Ge3Si5C4 (space group Pm)
functional: DFT-PBE
lattice constant a: 4.915 Å
lattice constant b: 2.982 Å
lattice constant c: 11.30 Å
density: 4.079 g/cm³
mean distance to the nearest neighbour: 1.939 Å
β of the conventional cell: 92.77 °

Sc2GaAlO6 (space group Cm), -2% uniaxial strain along [010]
functional: DFT-r2SCAN
lattice constant a: 11.85 Å
lattice constant b: 2.994 Å
lattice constant c: 6.379 Å
density: 4.330 g/cm³
mean distance to the nearest neighbour: 1.913 Å
shortest distance from Sc to its first shell of neighbours: 1.959 Å

Fe$_{3}$NiB$_{2}$ (space group Fmm2), +2% isotropic strain within the (001) plane
functional: DFT (LDA)
lattice constant a: 4.174 Å
lattice constant b: 7.068 Å
lattice constant c: 6.900 Å
density: 8.087 g/cm³
mean distance to the nearest neighbour: 2.107 Å
shortest distance from Fe to its first shell of neighbours: 2.104 Å

WNbS2Se2 (space group P3m1), +3% biaxial strain in the (0001) plane
functional: PBE+D3(BJ)
lattice constant a: 3.385 Å
lattice constant c: 12.23 Å
density: 6.823 g/cm³
mean distance to the nearest neighbour: 2.500 Å
shortest distance from S to its first shell of neighbours: 2.449 Å
longest distance from S to its first shell of neighbours: 2.465 Å

GeBiInTe$_{4}$, freestanding sheet
functional: DFT-PBE
lattice constant a: 4.334 Å
mean distance to the nearest neighbour: 2.995 Å
height between the outermost atoms: 10.74 Å
shortest distance from Ge to its first shell of neighbours: 3.010 Å
longest distance from Ge to its first shell of neighbours: 3.011 Å

Hf$_{2}$ZrTiN$_{4}$ (space group P2/m), -2% isotropic strain within the (001) plane
functional: DFT-PBEsol
lattice constant a: 5.343 Å
lattice constant b: 3.094 Å
lattice constant c: 5.528 Å
density: 10.60 g/cm³
mean distance to the nearest neighbour: 2.196 Å
shortest distance from Hf to its first shell of neighbours: 2.194 Å

Hf$_{2}$AlTiC$_{4}$ (space group Pmmm), uniaxially strained by +0.5% along [100]
functional: DFT (LDA)
lattice constant a: 3.171 Å
lattice constant b: 4.393 Å
lattice constant c: 6.327 Å
density: 9.040 g/cm³
mean distance to the nearest neighbour: 2.197 Å
shortest distance from Hf to its first shell of neighbours: 2.198 Å

rutile (titanium dioxide), +0.5% isotropic strain within the (001) plane
functional: DFT-PBEsol
lattice constant a: 4.617 Å
lattice constant c: 2.933 Å
density: 4.242 g/cm³
mean distance to the nearest neighbour: 1.944 Å
shortest distance from O to its first shell of neighbours: 1.944 Å
longest distance from O to its first shell of neighbours: 1.989 Å
measured: unstrained TiO2 (rutile, P42/mnm): a = 4.584, c = 2.953 Å, density = 4.28 g/cm³

PdAu$_{4}$Cu$_{3}$Sn$_{4}$ (space group C2/m), uniaxially strained by -3.6% along [001]
functional: DFT-r2SCAN
lattice constant a: 5.858 Å
lattice constant b: 13.20 Å
lattice constant c: 5.613 Å
density: 11.95 g/cm³
mean distance to the nearest neighbour: 2.702 Å
shortest distance from Cu to its first shell of neighbours: 2.649 Å

V$_{3}$Ga (vanadium-gallium) (space group Cmmm)
functional: DFT-r2SCAN
lattice constant a: 3.237 Å
lattice constant b: 3.993 Å
lattice constant c: 8.420 Å
density: 6.792 g/cm³
mean distance to the nearest neighbour: 2.570 Å
measured: V3Ga (A15 (Cr3Si type), Pm-3n): density = 6.6 g/cm³

BaCaTi$_{2}$O$_{6}$ (space group Pmm2), uniaxially strained by +3% along [010]
functional: DFT-r2SCAN
lattice constant a: 3.892 Å
lattice constant b: 8.037 Å
lattice constant c: 3.973 Å
density: 4.933 g/cm³
mean distance to the nearest neighbour: 2.057 Å
shortest distance from O to its first shell of neighbours: 1.841 Å

AgAl (space group R$\bar{3}$m), -1.2% isotropic strain within the (0001) plane
functional: DFT-PBEsol
lattice constant a: 2.885 Å
lattice constant c: 13.29 Å
density: 7.013 g/cm³
mean distance to the nearest neighbour: 2.771 Å
shortest distance from Ag to its first shell of neighbours: 2.771 Å
longest distance from Ag to its first shell of neighbours: 2.885 Å

ZrSnS$_{2}$Se$_{2}$, freestanding sheet
functional: DFT-PBEsol
lattice constant a: 3.676 Å
lattice constant b: 6.526 Å
mean distance to the nearest neighbour: 2.583 Å
height between the outermost atoms: 3.201 Å
shortest distance from Se to its first shell of neighbours: 2.678 Å
longest distance from Se to its first shell of neighbours: 2.730 Å

Cr$_{3}$FeCo$_{3}$B$_{7}$ (space group Cmcm)
functional: DFT-PBE
lattice constant a: 2.956 Å
lattice constant b: 17.75 Å
lattice constant c: 8.850 Å

Cr$_{2}$OSI$_{2}$ (space group Pmm2)
functional: r²SCAN+rVV10
lattice constant a: 3.558 Å
lattice constant b: 4.418 Å
lattice constant c: 8.857 Å
density: 4.841 g/cm³
mean distance to the nearest neighbour: 2.367 Å
shortest distance from Cr to its first shell of neighbours: 2.158 Å

BiVO4 (space group P-4m2), at 5 GPa
functional: DFT-PBE
lattice constant a: 3.439 Å
lattice constant c: 5.975 Å
density: 7.610 g/cm³
mean distance to the nearest neighbour: 2.040 Å
shortest distance from Bi to its first shell of neighbours: 2.204 Å
longest distance from Bi to its first shell of neighbours: 2.204 Å
measured: BiVO4 (pucherite, Pbcn) at ambient pressure: density = 6.57 g/cm³ (calculated from X-ray cell)

NbTaAl$_{6}$ (space group C2/m), +1% isotropic strain within the (001) plane
functional: DFT-PBE
lattice constant a: 9.522 Å
lattice constant b: 3.895 Å
lattice constant c: 7.688 Å
density: 5.574 g/cm³
mean distance to the nearest neighbour: 2.734 Å
shortest distance from Al to its first shell of neighbours: 2.732 Å

CsAuSe (space group Cmcm), +1.5% isotropic strain within the (001) plane
functional: DFT-PBEsol
lattice constant a: 7.246 Å
lattice constant b: 8.743 Å
lattice constant c: 6.825 Å
density: 6.281 g/cm³
mean distance to the nearest neighbour: 2.819 Å
shortest distance from Se to its first shell of neighbours: 2.423 Å
measured: CsAuSe (Cmcm): a = 7.165, b = 8.625, c = 6.862 Å (diffraction, on the paper's own axes)

PtCo3SiS2 (space group R-3m), at 5 GPa
functional: DFT-PBEsol
lattice constant a: 4.836 Å
lattice constant c: 13.14 Å
density: 8.685 g/cm³
mean distance to the nearest neighbour: 2.250 Å
shortest distance from Co to its first shell of neighbours: 2.147 Å
longest distance from Co to its first shell of neighbours: 2.147 Å

Ga3AsSb2 (space group Imm2), -2.4% uniaxial strain along [100]
functional: DFT-PBE
lattice constant a: 4.189 Å
lattice constant b: 12.86 Å
lattice constant c: 6.107 Å
density: 5.325 g/cm³
mean distance to the nearest neighbour: 2.550 Å
shortest distance from Ga to its first shell of neighbours: 2.494 Å

BaSrTi$_{2}$O$_{6}$ (BST50) (space group Pm), +0.8% isotropic strain within the (100) plane
functional: DFT-PBEsol
lattice constant a: 3.925 Å
lattice constant b: 3.965 Å
lattice constant c: 7.963 Å
density: 5.583 g/cm³
mean distance to the nearest neighbour: 2.076 Å
shortest distance from Sr to its first shell of neighbours: 2.674 Å

ZrWO$_{5}$ (space group C2), atomic ordering with Amm2 symmetry
functional: DFT-PBE
lattice constant a: 3.863 Å
lattice constant b: 13.68 Å
lattice constant c: 3.860 Å
density: 5.780 g/cm³
mean distance to the nearest neighbour: 1.920 Å

NbMoPt$_{6}$ (space group P$\bar{6}$m2), uniaxially strained by -2% along [0001]
functional: DFT-r2SCAN
lattice constant a: 5.581 Å
lattice constant c: 4.555 Å
density: 18.37 g/cm³
mean distance to the nearest neighbour: 2.738 Å
shortest distance from Pt to its first shell of neighbours: 2.705 Å
longest distance from Pt to its first shell of neighbours: 2.876 Å

Ni$_{2}$Zn$_{3}$Ge (space group Fd$\bar{3}$m)
functional: DFT-PBE
lattice constant a: 10.89 Å
measured: a = 10.881 Å (Ni2SiZn3 type, X-ray diffraction)